DFT results

PBE+D3(BJ) gives In$_3$GaSe$_4$ (#156) (-1% biaxial strain in the (0001) plane) a mean atomic volume of 28 Å³ per atom.

When NaNbO3 (R-3) is measured, a = 5.343, c = 15.649 Å (time-of-flight powder neutron diffraction). When NaNbO3 (orthorhombic, Pbcm) is measured, the density is 4.55 g/cm³. DFT-r2SCAN gives ilmenite-type sodium niobium oxide (#148) a ρ$_{calc}$ of 4.267 g/cm³, a mean nearest-neighbour distance of 1.982 Å, an a of 5.341 Å, a unit-cell edge length c of 15.49 Å and a shortest interatomic distance involving Nb of 1.890 Å.

DFT-PBEsol gives an atomically thin sheet of PtSSe (+0.8% biaxial strain in its plane) a mean nearest-neighbour distance of 2.434 Å, a vertical height h between the lowest and highest atoms of 2.492 Å, a minimum first-shell coordination distance d$_{min}$ of Pt of 2.412 Å and a longest Pt bond length in the first coordination shell of 2.479 Å.

DFT-PBEsol gives YSc2In3N6 (C2/m) a calculated smallest valence-to-conduction band gap at the same k-point of 0.403 eV.

DFT (LDA) predicts that hafnium trisulphide (#11) (+1.5% biaxial strain in the (001) plane) has a hole effective mass m$_h$* harmonically averaged over directions of 0.659 m_0, a strain energy per atom of 3.929 meV/atom and a direction-averaged in-plane stress σ$_{ip}$ (positive for tension) of 2.355 GPa.

B3LYP+D3(BJ)-ATM gives La4Y2O9 (R3) (-0.5% biaxial strain in the (0001) plane) a calculated smallest valence-to-conduction band gap at the same k-point of 6.062 eV.

DFT-PBE predicts that Sr$_2$BiTaO$_6$ (#123) has an a of 4.274 Å, a unit-cell edge length c of 8.562 Å, a ρ$_{calc}$ of 7.019 g/cm³ and a mean nearest-neighbour distance of 2.246 Å.

PBEsol0 gives AuNaTe4 (P2/c) a calculated smallest valence-to-conduction band gap at the same k-point of 1.998 eV.